Simulation summary

crystal, space group, system, theory, volume per atom [Å³ per atom], measured
HfTaTi2O8, Pmmm, -, DFT-PBEsol, 11.3, -
zinc-blende ZnS, F-43m, -2% biaxial strain in the (111) plane, WC, 19.2, unstrained ZnS (F-43m): volume 19.09 Å³/atom (diffraction)